We ran r2SCAN meta-GGA on La2AgAl7 (P-4m2, #115) and found that its volume is 21 Å³ per atom.
When NiAuIn (F-43m) is calculated with DFT (PBEsol), the volume is 18 Å³ per atom.
We ran MS-PBEl on YScIn2N4 (P4/mmm, #123) and found that its volume is 13 Å³ per atom.
We ran r²SCAN+D3(BJ)-ATM on CsLuS2O8 (P-3m1, #164) and found that its volume is 18 Å³ per atom.
We ran rVV10 on 2H-niobium diselenide and found that its volume is 23 Å³ per atom. When it is measured, the volume is 21.44 Å³/atom (diffraction).
When CrB-type vanadium monoboride (Cmcm, #63) (-1.6% uniaxial strain along [010]) is calculated with HISS, the volume is 9 Å³ per atom. Experiment gives unstrained VB (Cmcm) a volume of 9.16 Å³/atom (295 K, diffraction).
When Nb2IrPt5 (I4/mmm, #139) is calculated with HSE12s, the volume is 15 Å³ per atom.
When SrCaPt3Zn (R3m, #160) (at 20 GPa) is calculated with rMS-RPBEl, the volume is 17 Å³ per atom.
We ran DFT (PBEsol) on Ga5AlNP5 (Cm, #8) and found that its volume is 19 Å³ per atom.
We ran PET-OMat-S (machine-learned potential) on BSiPN4 (R3, #146) and found that its volume is 12 Å³ per atom.
We ran vdW-DF3-opt2 on bronze-phase titania and found that its volume is 12 Å³ per atom. Experiment gives TiO2 (P42/mnm) a volume of 10.40 Å³/atom (diffraction).
When rhombohedral bismuth (-1.5% uniaxial strain along [1-100]) is calculated with DFT (PBEsol), the volume is 34 Å³ per atom. Experimentally, unstrained Bi (R-3m) has a volume of 34.99 Å³/atom (4 K, diffraction).
We ran HSE06 hybrid DFT on KAgSe (P4/nmm, #129) and found that its volume is 26 Å³ per atom. When KAgSe (P4/nmm) is measured, the volume is 25.84 Å³/atom (diffraction).
We ran r2SCAN meta-GGA on Ba2CaSb2 (P-3m1, #164) and found that its volume is 41 Å³ per atom.
When MgAs2O6 (C2/m, #12) is calculated with HSE06 hybrid DFT, the volume is 13 Å³ per atom.
We ran DFT (PBEsol) on ZnHfO3 (R-3) and found that its volume is 11 Å³ per atom.
We ran MACE-MPA-0 (machine-learned potential) on HgZn2SeTe2 (Imm2, #44) and found that its volume is 30 Å³ per atom.
When B2 WMo (Pm-3m) is calculated with r2SCAN meta-GGA, the volume is 16 Å³ per atom.
We ran DFT (PBEsol) on Sr2Pt2Si3Ge3 (C2) and found that its volume is 19 Å³ per atom.
When TiCrRu2Ir4 (P4/mmm, #123) is calculated with DFT (PBEsol), the volume is 14 Å³ per atom.
When SrZn2N2 (P-3m1, #164) is calculated with DFT-LDA, the volume is 13 Å³ per atom.
When Mg2Zn3S3Te2 (R3m) (+1% uniaxial strain along [1-100]) is calculated with DFT (PBEsol), the volume is 24 Å³ per atom.
We ran DFT (PBEsol) on SnNbAsO6 (P312, #149) and found that its volume is 12 Å³ per atom.
We ran r2SCAN meta-GGA on Cr3Bi2 (R-3m, #166) and found that its volume is 18 Å³ per atom.